Formula, Symmetry, Case, Functional, Remark, Result, observed
rock salt ThC, "Fm-3m, no. 225", -, DFT-LDA, -, heat of formation -0.24 eV/atom, "formation enthalpy -29.6 kcal/mol (298.15 K, combustion calorimetry)"
LiH, "Fm-3m, no. 225", -, "r2SCAN, Reuss's bound at 300 K", -, bulk modulus K 29 GPa, "bulk modulus 33.6 GPa (polycrystal, 298 K, isothermal, 7Li isotope, Murnaghan fit, static compression)"
Sc3CrO6, "R-3, no. 148", -, r2SCAN+rVV10, in its own antiferromagnetic order, net magnetization 0.00 μ_B/atom, -
antifluorite Li2Te, Fm-3m, -, DFT (PBEsol), -, calculated bandgap energy 2.35 eV, -
L12 Fe3Pt, -, -, rVV10, -, a-axis length 3.756 angstrom, a = 3.72 Å
calcite-type FeBO3, -, on the r2SCAN+U structure, HSE06 hybrid DFT, -, calculated minimum vertical gap between the valence and conduction bands 3.67 eV, -
double perovskite Ca2InNbO6, -, -, PBE+D3, -, electronic contribution to the dielectric constant 4.79, -
chalcopyrite ZnSiAs2, -, -, HSE06 hybrid DFT, "of the electrons alone, at long wavelengths", index of refraction (n) 3.21; refractive index anisotropy (Δn) 0.0240, "refractive index 3.19 (chalcopyrite, at 10600 nm)"
red bronze KMo3O9, C2/m, -, r2SCANh, -, calculated minimum vertical gap between the valence and conduction bands 1.16 eV, -
GdCd4O(BO3)3, Cm, -, DFT-LDA, -, m_spin(Gd) 6.75 μB, -
K2Au2SnS4, P-1, on the r2SCAN+rVV10 structure, DD-r2SCANH with spin-orbit coupling, -, calculated minimum vertical gap between the valence and conduction bands 3.52 eV, -
FeAl2O4, Fd-3m, -, DFT-LDA, -, m_spin(Fe) 3.05 μB, -
PtSe2, "P-3m1, no. 164", -, optB88-vdW, -, a-axis length 3.796 angstrom; c-axis length 5.133 angstrom, "a = 3.732, c = 5.072 Å (CdI2 type)"
Tl2Te3, "Cc, no. 9", -, r2SCAN0, -, mean atomic volume 37.2 Å3/atom, volume 32.91 Å³/atom (diffraction)
chalcopyrite CdSnAs2, -, on the r2SCAN+rVV10 structure, PBEsol-1/2, -, calculated minimum vertical gap between the valence and conduction bands 0.42 eV, band gap 0.26 eV (chalcopyrite)
columbite CoNb2O6, -, -, revPBE, -, calculated minimum vertical gap between the valence and conduction bands 0.52 eV, -
CsHoZnTe3, "Cmcm, no. 63", -, PBE+D3, -, a-axis length 4.344 angstrom; lattice parameter b 16.720 angstrom; c-axis length 11.502 angstrom, "a = 4.376, b = 16.721, c = 11.582 Å (153 K, X-ray diffraction, on the paper's own axes)"
Pb4FeSb6S14, "P21/c, no. 14", -, r2SCANh, -, mean atomic volume 25.0 Å3/atom, volume 23.81 Å³/atom (diffraction)
villiaumite (NaF), -, -, r2SCAN+D4, -, longitudinal elastic wave velocity 5.97 km/s; shear wave velocity 3.53 km/s; θ_D 504 K, "longitudinal speed of sound 5.663 km/s (NaCl structure, polycrystal, derived from elastic constants and density, VRH average), transverse speed of sound 3.323 km/s (NaCl structure, polycrystal, derived from elastic constants and density, VRH average), Debye temperature 473 K (298 K, from elastic constants)"
wurtzite MgTe, -, -, rev-vdW-DF2, -, a-axis length 4.591 angstrom; c-axis length 7.455 angstrom, a = 4.529 Å (wurtzite)
Pt, "Fm-3m, no. 225", -, BEEF-vdW, -, a-axis length 3.998 angstrom, a = 3.92 Å (fcc)
wurtzite ZnS, -, -, DFT-LDA, -, bulk modulus K 86 GPa, bulk modulus 76 GPa (single crystal)
Nb2CAs MAX phase, -, -, B3LYP, without LO-TO splitting, highest Γ-point phonon frequency 585 cm⁻¹, -
dwornikite (NiSO4·H2O), -, -, r2SCAN+D4, -, calculated bandgap energy 3.26 eV, -
CeRhAs, Pnma, -, AM05, -, bulk modulus K 106 GPa, "bulk modulus 70 GPa (250 K, synchrotron powder XRD in a diamond anvil cell to 2.5 GPa)"
Cs, "Im-3m, no. 229", -, DFT (PBEsol), -, a-axis length 6.005 angstrom, a = 6.06 Å (bcc)
TbPO4, I41/amd, -, "revPBE, under hydrostatic pressure", -, bulk modulus K 115 GPa, -
Co3Al2Si3O12, Ia-3d, -, PBE0, -, heat of formation -2.55 eV/atom, -
Sr2SnS3F2, "Pnma, no. 62", on the r2SCAN structure, LAK, -, calculated bandgap energy 2.85 eV, Sr2SnS3F2 (orthorhombic): band gap 3.06 eV
Ti3AlC2 MAX phase, -, -, optB86b-vdW, -, mean atomic volume 12.6 Å3/atom, -
rock salt PbTe, "Fm-3m, no. 225", -, rVV10, -, longitudinal elastic wave velocity 3.07 km/s; shear wave velocity 1.76 km/s; θ_D 167 K, "longitudinal speed of sound 2900 m/s (NaCl type), transverse speed of sound 1.61 km/s (300 K, ultrasonic pulse-echo), Debye temperature 130 K (calorimetric, average over 20-260 K)"
CrOCl, "Pmmn, no. 59", -, revTPSS, it relaxed far from the starting structure, calculated bandgap energy 1.68 eV, band gap 2.8 eV (bulk)